Computed values

According to HSE06@PBE, GaAl2P2As [Cm, no. 8] (+1% (001) biaxial strain) has a calculated smallest direct gap of 2.191 eV. At the vdW-DF-cx level, a 2D form of HfZrTiSe6 (remark: doubtful: the gap is so narrow that the bands may be crossed or inverted) shows a calculated smallest direct gap of 0.126 eV. According to rev-vdW-DF2, WMo3O12 [Pm, no. 6] (+1.5% shear, axes [100] and [001]) has a calculated smallest direct gap of 2.267 eV. According to WC, Hf2SnSiO8 [I-4m2] (-4.5% biaxial strain in the (110) plane) has a calculated smallest direct gap of 3.878 eV. As measured, TiO2 (anatase, I41/amd) has a smallest direct gap of 3.98 eV (experiment quoted from earlier work). At the GGA-PBEsol level, fluorite TiO2 [Fm-3m] shows a calculated smallest direct gap of 1.795 eV. According to HSE06+D3(BJ), Cd4HgS5 [Imm2, no. 44] (+1% (001) biaxial strain) has a calculated smallest direct gap of 1.721 eV. According to HSE06@PBE, Pb2BiTaO6 [Fm-3m, no. 225] has a calculated smallest direct gap of 2.006 eV. At the PBE+D3(BJ) level, CuSbPCl [P3m1, no. 156] (-2.25% (0001) biaxial strain) shows a calculated smallest direct gap of 0.743 eV. At the HSE06@PBE level, Si5GeN8 [Cc, no. 9] shows a calculated smallest direct gap of 5.717 eV. At the GGA-PBEsol level, CdZn5S6 [P3m1, no. 156] shows a calculated smallest direct gap of 1.595 eV. At the GGA-PBE level, AgCuBr2 [R3m, no. 160] (+1.5% axial strain in the [0001] direction) shows a calculated smallest direct gap of 0.363 eV. At the HSE06 hybrid DFT level, TiGeO4 [Cmmm] shows a calculated smallest direct gap of 2.809 eV. According to r²SCAN+D3(BJ), HgCl [I4/mmm] has a calculated smallest direct gap of 3.336 eV. At the optB88-vdW level, Na2Cd3Te4 [P-43m, no. 215] shows a calculated smallest direct gap of 0.765 eV. According to HSE06@PBE, ZnCdW2O8 [P2, no. 3] has a calculated smallest direct gap of 4.776 eV. At the vdW-DF-cx level, ScAlN2 [R-3m, no. 166] shows a calculated smallest direct gap of 2.588 eV. As measured, ScNbO4 (monoclinic wolframite-type, P2/c) at ambient pressure has a band gap of 4.8 eV (powder, UV-vis diffuse reflectance). According to PBE0, scandium orthoniobate [P-4m2, no. 115] (at a pressure of 20 GPa) has a calculated smallest direct gap of 4.370 eV. At the PBE+D3 level, SnGe2SiO8 [C2/m, no. 12] (+1% axial strain in the [001] direction) shows a calculated smallest direct gap of 1.872 eV. In experiments on CaTiO3 (orthorhombic perovskite, Pnma), the smallest direct gap is 3.5 eV (Gamma-Gamma, approximate). According to WC, cubic calcium titanium oxide [Pm-3m, no. 221] has a calculated smallest direct gap of 2.331 eV. According to optB86b-vdW, zinc-blende SiGe (-1% axial strain in the [111] direction) has a calculated smallest direct gap of 1.486 eV. At the r2SCAN meta-GGA level, Sr2ZnMoO6 [I4/m, no. 87] shows a calculated smallest direct gap of 2.769 eV. Measurements on BN (hexagonal (h-BN), P63/mmc) find a smallest direct gap of 6.4 eV (film, 300 K, photocurrent spectroscopy). At the WC level, h-BN [P63/mmc] (+1% biaxial strain in the (0001) plane) shows a calculated smallest direct gap of 3.397 eV. According to HSE06@PBE, KLiNb2O6 [R3] (-2% biaxial strain in the (0001) plane) has a calculated smallest direct gap of 6.027 eV. According to GGA-PBEsol, In2AlPAs2 [Cm] has a calculated smallest direct gap of 0.753 eV. At the HSE06@PBE level, Li8HfO6 [R-3, no. 148] (+2% axial strain in the [0001] direction) shows a calculated smallest direct gap of 7.109 eV. According to HSE06@PBE, Li2TaSbO6 [R3, no. 146] (at a pressure of 3 GPa) has a calculated smallest direct gap of 5.238 eV. At the DFT-LDA level, Sc7InN8 [C2/m, no. 12] shows a calculated smallest direct gap of 0.347 eV. At the GGA-PBE level, Mg3Zn2O5 [R-3m] (at 4 GPa) shows a calculated smallest direct gap of 2.356 eV. At the RPBE level, a sheet of BiInSeTe2 shows a calculated smallest direct gap of 0.939 eV. Experiment gives unstrained GaPO4 (P3121) a band gap of 7.1 eV. At the GGA-PBE level, α-GaPO4 [P3121] (-1.5% uniaxial strain along [11-20]) shows a calculated smallest direct gap of 4.525 eV. At the GGA-PBE level, ScGa2AlO6 [R3, no. 146] shows a calculated smallest direct gap of 4.012 eV. According to HSE06@PBE, a sheet of ZrPtS2Se2 (+0.75% uniaxial strain in its plane, at right angles to a shortest lattice vector) has a calculated smallest direct gap of 1.583 eV.